Compound, Space group, experiment, Theory, Remark, Result
Hf3Ta3Sn2, No. 155, -, PET-OMat-S (machine-learned potential), -, modulus of rigidity (Hill average) 31.18 GPa; Young's modulus (Voigt–Reuss–Hill average) 85.98 GPa; largest normal-mode wavenumber at the simulation cell's Brillouin-zone center 200.9 1/cm; enthalpy of mixing ΔH_mix from the Pm-3n end members Hf3Sn and Ta3Sn 29.14 meV/atom; isotropic Poisson ratio (VRH) 0.379; polycrystalline P-wave velocity 3.446 km/s
Ba3SrZn2Bi2Sb2, No. 6, -, HSE, -, modulus of rigidity (Hill average) 16.18 GPa; Young's modulus (Voigt–Reuss–Hill average) 41.46 GPa; isotropic Poisson ratio (VRH) 0.281; polycrystalline P-wave velocity 3.002 km/s; transverse sound velocity vt of the polycrystalline aggregate 1.657 km/s; θD^el 165.9 K
ZrSn2S2Se4, No. 12, -, PET-OMAD-S+D3(BJ) (machine-learned potential), -, modulus of rigidity (Hill average) 23.57 GPa; Young's modulus (Voigt–Reuss–Hill average) 59.52 GPa; isotropic Poisson ratio (VRH) 0.263
Cd3Hg2S3Se2, No. 160, -, PET-OMat-S (machine-learned potential), -, modulus of rigidity (Hill average) 16.56 GPa; Young's modulus (Voigt–Reuss–Hill average) 44.58 GPa; elastic modulus C11 75.64 GPa; elastic modulus C12 36.49 GPa; elastic modulus C13 32.20 GPa; elastic modulus C33 79.84 GPa
K2TaNbO6, R3m, -, r²SCAN, -, modulus of rigidity (Hill average) 48.96 GPa; Young's modulus (Voigt–Reuss–Hill average) 132.2 GPa; elastic modulus C11 266.3 GPa; elastic modulus C12 106.6 GPa; elastic modulus C13 77.25 GPa
CoNi2In2, P3m1, -, r²SCAN, doubtful, modulus of rigidity (Hill average) 26.83 GPa; Young's modulus (Voigt–Reuss–Hill average) 74.69 GPa; elastic modulus C11 158.4 GPa; elastic modulus C12 119.2 GPa; elastic modulus C13 76.87 GPa; elastic modulus C33 177.3 GPa
Nb3CuN, No. 221, -, MACE-MPA-0 (machine-learned potential), -, modulus of rigidity (Hill average) 61.99 GPa; Young's modulus (Voigt–Reuss–Hill average) 171.1 GPa; elastic modulus C11 394.1 GPa; elastic modulus C12 160.4 GPa; elastic modulus C44 39.39 GPa; isotropic Poisson ratio (VRH) 0.380
marcasite FeS2, No. 58, "FeS2 (Pa-3): shear modulus 125.7 GPa (295 K, Voigt-Reuss-Hill average of measured elastic constants), transverse speed of sound 5.006 km/s (295 K, Voigt-Reuss-Hill average of measured elastic constants); FeS2 (pyrite, Pa-3): Young's modulus 299.9 GPa, Poisson's ratio 0.16 (isotropic mean value for mineral), longitudinal speed of sound 8.1 km/s", GGA-PBEsol, -, modulus of rigidity (Hill average) 138.9 GPa; Young's modulus (Voigt–Reuss–Hill average) 329.0 GPa; isotropic Poisson ratio (VRH) 0.184; polycrystalline P-wave velocity 8.386 km/s; transverse sound velocity vt of the polycrystalline aggregate 5.218 km/s
Ga4Al2Sb3As3, P-4m2, -, PET-OMat-S (machine-learned potential), -, modulus of rigidity (Hill average) 33.21 GPa; Young's modulus (Voigt–Reuss–Hill average) 82.38 GPa; elastic modulus C11 103.2 GPa; elastic modulus C12 18.61 GPa; elastic modulus C13 37.13 GPa; elastic modulus C33 83.31 GPa
Ta2TiRh9, No. 164, -, PET-OMat-S (machine-learned potential), -, modulus of rigidity (Hill average) 142.9 GPa; Young's modulus (Voigt–Reuss–Hill average) 357.5 GPa; elastic modulus C11 455.6 GPa; elastic modulus C12 145.7 GPa; elastic modulus C13 117.4 GPa; elastic modulus C33 482.8 GPa
B1 BaO, -, "shear modulus 36.79 GPa (rock salt, 296 K, adiabatic, Hill average of single-crystal constants, ultrasonic pulse), C11 126 GPa, C12 50 GPa (experimental value quoted from Madelung's handbook), C44 34.4 GPa (rocksalt), Poisson's ratio 0.297 (isotropic average of measured elastic constants)", r²SCAN, -, modulus of rigidity (Hill average) 37.30 GPa; Young's modulus (Voigt–Reuss–Hill average) 96.18 GPa; elastic modulus C11 132.1 GPa; elastic modulus C12 48.01 GPa; elastic modulus C44 34.44 GPa; isotropic Poisson ratio (VRH) 0.289
Cs2ZnCl3F2, No. 38, -, SevenNet-l3i5 (machine-learned potential), -, modulus of rigidity (Hill average) 5.90 GPa; Young's modulus (Voigt–Reuss–Hill average) 15.05 GPa; largest normal-mode wavenumber at the simulation cell's Brillouin-zone center 332.7 1/cm; isotropic Poisson ratio (VRH) 0.275; polycrystalline P-wave velocity 2.379 km/s; transverse sound velocity vt of the polycrystalline aggregate 1.325 km/s